- Ba3B2Ti3O12 (space group P-62m), +0.8% biaxial strain in the (0001) plane: r2SCAN meta-GGA volume per atom 12.9 Å³/atom [measured: unstrained Ba3B2Ti3O12 (P-62m): volume = 13.03 Å³/atom (diffraction)]
- B7 N1 P6 (space group I-4m2): HSE06 hybrid DFT computed E_gap 1.26 eV
- NbPd2Sn (space group Fm-3m): TPSS formation energy -0.34 eV per atom
- rock-salt GaN (space group Fm-3m), +1% uniaxial strain along [001]: PET-OMAD-S (machine-learned potential) volume per atom 9.4 Å³/atom [measured: unstrained GaN (P63mc): volume = 11.52 Å³/atom (diffraction)]
- BeZn3Se3Te (space group R3m): DSH computed smallest valence-to-conduction band gap at the same k-point 2.306 eV
- Ba2 O5 Sc2 (space group C2/m): r2SCAN meta-GGA (remark: without LO-TO splitting) top zone-centre optical mode 614 cm⁻¹
- Au3 Cu1 Ni6 Zn2 (space group C2/m): r2SCAN meta-GGA average DOS within approximately ±0.4 eV of the Fermi level 0.803 states/eV per atom, spin polarisation near the Fermi level -59.81 %, largest atomic spin magnetic moment 0.540 Bohr magnetons
- O3 Sr1 Zn2 (space group Immm): rigid-ion Morse (force field) isotropic shear modulus μ (Hill approximation) 59.77 GPa, aggregate Young's modulus Y (VRH) 154.6 GPa, VRH Poisson's ratio 0.293, polycrystalline longitudinal elastic wave velocity v_l 5.784 km/s, polycrystalline transverse sound velocity 3.129 km/s, Debye temperature derived from elastic moduli 453.2 K